DFT results

We ran DFT (PBE) on Sc2AlN3 (scandium aluminum nitride) (Immm) and found that its E_f is -1.7 eV atom⁻¹.

When Hg2PBr (R3m) is calculated with DFT-LDA (remark: doubtful: it includes the strain energy of another functional's geometry), the E_f is -0.2 eV atom⁻¹.

We ran MACE-MPA-0 (machine-learned potential) on HfZrZn intermetallic (I4mm) and found that its E_f is -0.2 eV atom⁻¹.

We ran r2SCAN meta-GGA on MoB (I41/amd) (remark: doubtful: it includes the strain energy of another functional's geometry) and found that its E_f is -0.5 eV atom⁻¹. When MoB (I41/amd) is measured, the formation enthalpy is -104 kJ/mol, or -0.538 eV per atom (at 298 K).

When LuCl3 (lutetium chloride) (C2/m) is calculated with r2SCAN meta-GGA (remark: doubtful: it includes the strain energy of another functional's geometry), the E_f is -2.6 eV atom⁻¹. Experimentally, it has a formation enthalpy of -226 kcal/mol (298 K, critical evaluation of experiments).

We ran DFT-LDA on RhAsI (P3m1) (remark: doubtful: it includes the strain energy of another functional's geometry) and found that its E_f is -0.3 eV atom⁻¹.

When YBiTe3 (yttrium bismuth telluride) (R3m) is calculated with DFT (PBE) (remark: doubtful: it includes the strain energy of another functional's geometry), the E_f is -0.8 eV atom⁻¹.

We ran DFT (PBEsol) on Ni2InSb (nickel indium antimonide) (Pmn21) and found that its E_f is -0.2 eV atom⁻¹.

When Ni4As3Bi (Imm2) is calculated with DFT-LDA (remark: doubtful: it includes the strain energy of another functional's geometry), the E_f is -0.2 eV atom⁻¹.

We ran DFT (PBE) on Na2Au intermetallic (I4/mcm) and found that its E_f is -0.3 eV atom⁻¹.

When AlBN2 (Imm2) is calculated with PET-OMat-S (machine-learned potential) (remark: doubtful: it includes the strain energy of another functional's geometry), the E_f is -1.0 eV atom⁻¹.

When a sheet of AlIn3Sb2Bi2 (Fmm2) (1 layer) is calculated with PBE+D3(BJ), the E_f is 0.3 eV atom⁻¹.

We ran DFT (PBE) on ordered Zn0.25Cd0.75S0.75Se0.25 (Amm2) and found that its E_f is -0.7 eV atom⁻¹.

We ran PET-OMat-S (machine-learned potential) on cubic Laves phase LaAl2 (Fd-3m) and found that its E_f is -0.5 eV atom⁻¹. In the lab, it shows a formation enthalpy of -36 kcal/mol (298 K).

We ran DFT-LDA on CuP2 (P21/c) (remark: doubtful: it includes the strain energy of another functional's geometry) and found that its E_f is -0.2 eV atom⁻¹. When it is measured, the formation enthalpy is -121 kJ/mol, or -0.418 eV/atom (298.15 K).

We ran PET-OMat-S+D3(BJ) (machine-learned potential) on zinc-blende gallium nitride and found that its E_f is -0.6 eV atom⁻¹. Measurements on GaN (P63mc) find a formation enthalpy of -37.7 kcal/mol (N2 equilibrium pressure).

When ordered Ge0.5Si0.5O2 (C2) is calculated with SevenNet-0 (machine-learned potential), the E_f is -2.2 eV atom⁻¹.

We ran DFT-LDA on C54 titanium disilicide (remark: doubtful: it includes the strain energy of another functional's geometry) and found that its E_f is -0.6 eV atom⁻¹. In experiments on it, the formation enthalpy is -160 kJ/mol (mass spectrometry).

When Cs2PdI2Br4 (I4/mmm) is calculated with DFT (PBEsol), the E_f is -1.1 eV atom⁻¹.

We ran DFT (PBE) on Mo4Al2CN (P-3m1) and found that its E_f is -0.2 eV atom⁻¹.

We ran DFT (PBE) on an ultrathin sheet of As2Se3 (arsenic triselenide) (C2/m) (1 monolayer) (remark: doubtful: it includes the strain energy of another functional's geometry) and found that its E_f is -0.1 eV atom⁻¹.

We ran PET-OMat-S (machine-learned potential) on Pb4Sn4S4TeSe3 (R3m) and found that its E_f is -0.5 eV atom⁻¹.

We ran PET-MAD-S 1.6 (machine-learned potential) on NbTi3C4 (niobium titanium carbide) (R-3m) and found that its E_f is -1.0 eV atom⁻¹.

We ran PET-OMat-S+D3(BJ) (machine-learned potential) on PtS2 (platinum disulfide) (P-3m1) and found that its E_f is -0.5 eV atom⁻¹. In experiments on it, the formation enthalpy is -110 kJ/mol (at 298 K).